Calculated properties

In the lab, GeO2 (phase not stated) shows a formation enthalpy of -580 kJ/mol, or -2 eV/atom (298 K). Within DFT (r2SCAN), GeO2 (space group R32) is found to have a formation energy per atom of -1.7 eV/atom.
Ba2MnZn2Sb2O2 (space group I4/mmm) was studied in DFT (r2SCAN), where its average volume per atom equals 22 Å3/atom.
Sn₃GaIr₂Eu₂ (space group #8) was studied in DFT (LDA), where its maximum local magnetic moment equals 6.64 μ_B, its magnetization equals 0.95 T, its abs((N_↑ − N_↓)/(N_↑ + N_↓)) at E_F equals 52 % and its energy of the lowest non-ferromagnetic order relative to the ferromagnetic state equals 2 meV per magnetic atom.
LiCuO2 (space group Fd-3m) was studied in DFT (r2SCAN), where its magnetic moment per atom equals 0.5 μB/atom.
MgCaNa₂F₆ (space group #146) was studied in r2SCAN0, where its calculated E_gap equals 10.3 eV.
Within DFT (r2SCAN), Li₂I₂O₈ (space group #1) is found to have a ρ of 3.54 g/cm^3, an E_hull (compound itself excluded from the hull) of 63 meV atom⁻¹ and a cohesive energy of the solid of 3.14 eV/atom.
Within r2SCAN+rVV10, PbRbCsI₆ (space group #216) is found to have a magnetic moment per atom of 0.0 μB/atom.
Within DFT (r2SCAN), Ti2Ni3Sn2 (space group R3m) is found to have a formation energy per atom of -0.5 eV/atom.
Within DFT (r2SCAN), NiCsF₄ (space group #55) is found to have a calculated E_gap of 1.0 eV.
BeLiN (space group #14) was studied in DFT (PBE), where its formation energy per atom equals -0.8 eV/atom.
As measured, CuTlS2 (I-42d) has a formation enthalpy of -98.61 kJ/mol (298 K, EMF with liquid electrolyte). chalcopyrite CuTlS₂ was studied in DFT (r2SCAN), where its formation energy per atom equals -0.3 eV/atom.
Within DFT (PBE), EuTe2 (space group I4/mcm) is found to have a calculated E_gap of 0.0 eV.